First-principles data

compound & symmetry & system & method & remark & result & experimental value \\
\hline
Na$_2$KSb & No. 225 & - & PBEsol & - & minimum optical phonon frequency ω$_{min}$ at the Γ point (imaginary modes negative) 91.46 1/cm; lattice thermal conductivity at 300 K, averaged over x, y and z 1.156 W/m·K; Tr(κ$_L$)/3 at 300 K with zero isotopic mass variance 1.157 W/m·K & - \\
Hf$_2$Ge & No. 140 & at a pressure of 9 GPa & PBEsol & - & DOS within ~0.2 eV of E$_F$ 0.377 states/eV per atom; directionally averaged bare plasma frequency 3.915 eV; Drude ħω_p (ab-plane component) 3.059 eV; ω$_p$ ∥ c 5.222 eV; mean ρ$_0$ × λ over crystal directions 17.26 10⁻¹⁶ Ω m²; basal-plane ρλ 25.57 10⁻¹⁶ Ω m² & - \\
ZrWTi2Ge4 & I-4m2 & - & PBEsol & - & ΔE$_f$ -0.27 eV/atom & - \\
epsilon-TaN & No. 189 & - & r²SCAN & - & phonon contribution to the basal-plane electrical resistivity at 300 K 11.08 μΩ cm; phonon contribution to the c-axis resistivity at 300 K 11.49 μΩ cm; electron-phonon coupling parameter 0.115; 300 K electron mean free path 33.71 nm & resistivity = 128 μΩ cm (ε) \\
MoTiN$_2$ & No. 187 & - & PBEsol & doubtful & resistivity ρ at 300 K 42.7 μΩ cm & - \\
LaIr3B2 & P6/mmm & - & PET-MAD-S 1.6 (machine-learned potential) & - & atomic volume 13.8 Å³/atom & volume = 13.82 Å³/atom (diffraction) \\
fluorite-type In$_2$Au & - & +1.6% biaxial (001) strain at constant perpendicular cell length & PBEsol & - & average nearest-neighbor distance 2.864 Å; minimum first-shell distance around Au 2.864 Å; first-shell Au bond distance (max.) 2.864 Å & - \\
W7Ti & P-4m2 & - & PET-MAD-S 1.6 (machine-learned potential) & - & atomic volume 16.2 Å³/atom & - \\
AlB2-type MoB$_2$ & - & - & PBEsol & - & atomic volume 8.6 Å³/atom & volume = 8.36 Å³/atom (diffraction) \\
fluorite-type LuH$_2$ & No. 225 & at a pressure of 4 GPa & PBE & - & atomic volume 10.1 Å³/atom & LuH2 (Fm-3m) at ambient pressure: volume = 10.62 Å³/atom (diffraction) \\
TiN & - & uniaxial strain ∥ [001]: +3.6% & PBEsol & - & basal-plane ρλ 5.868 10⁻¹⁶ Ω m²; ρλ product along [001] 6.218 10⁻¹⁶ Ω m²; strain-induced change in total energy 20.57 meV atom⁻¹; uniaxial stress σ (positive in tension) 17.76 GPa & - \\
rutile IrO$_2$ & - & ε$_{biax}$ = -2.4% in the (001) plane & PBEsol & - & out-of-plane strain ε$_⊥$ for the (001) orientation 1.517 % & - \\
Ba$_2$NH & No. 166 & ε$_{biax}$ = -1% in the (0001) plane & HSE06@PBE & - & calculated direct band gap 2.307 eV & - \\
Ba$_4$SO$_3$ & No. 221 & - & PET-OMAD-S (machine-learned potential) & - & atomic volume 24.3 Å³/atom & - \\
NbN & No. 186 & - & PBE & doubtful: it includes the strain energy of another functional's geometry & ΔE$_f$ -0.78 eV/atom & NbN (phase not stated): formation enthalpy = -235.1 kJ/mol (298 K) \\
2H-NbLiS$_2$ & - & at a pressure of 3 GPa & PBE0@PBE & - & calculated E$_g$ 1.71 eV & - \\